- Co6Tm2Ge3 (No. 189): PBE V/N 14.9 Å3/atom
- Fe3Gd4B6 (No. 166): PBE+U V/N 14.1 Å3/atom
- AlB2N2P (No. 38): rVV10 V/N 13.3 Å3/atom
- LiRuIn2 (Fm-3m): PBE V/N 17.3 Å3/atom [measured: volume = 16.69 Å³/atom (diffraction)]
- Sn2Si5Ge (No. 156), +0.5% uniaxial strain parallel to [11-20]: MACE-MPA-0 (machine-learned potential) V/N 24.4 Å3/atom
- TaOSe (No. 31): PBE V/N 17.3 Å3/atom
- Al3Ga2InP6 (No. 157): PET-MAD-S 1.6 (machine-learned potential) V/N 21.2 Å3/atom
- GeSi5C2 (R3m): PET-MAD-S 1.6 (machine-learned potential) V/N 15.0 Å3/atom
- wurtzite GaAs (No. 186), (0001) plane strained biaxially by +3%: PBEsol+D3 V/N 23.7 Å3/atom [measured: unstrained GaAs (F-43m): volume = 22.59 Å³/atom (diffraction)]
- hcp Ru (P63/mmc): PBE V/N 13.8 Å3/atom [measured: volume = 13.55 Å³/atom (diffraction)]
- Sc4YN5 (No. 12), (001) plane strained biaxially by -1%: LDA V/N 11.4 Å3/atom
- TiTaBa2O6 (No. 123): optB88-vdW V/N 13.5 Å3/atom
- ScGd (Pm-3m): LDA (remark: not the ground state) V/N 25.5 Å3/atom
- chalcopyrite AlAgSe2, (110) plane strained biaxially by -1.5%: PBE+D3(BJ) V/N 24.1 Å3/atom [measured: unstrained AlAgSe2 (I-42d): volume = 23.83 Å³/atom (diffraction)]
- Ti7HfSi8 (No. 6), -1% uniaxial strain parallel to [010]: MACE-MPA-0 (machine-learned potential) V/N 15.0 Å3/atom
- B2NAs (No. 115), -1% uniaxial strain parallel to [001]: PET-OMat-S (machine-learned potential) V/N 9.7 Å3/atom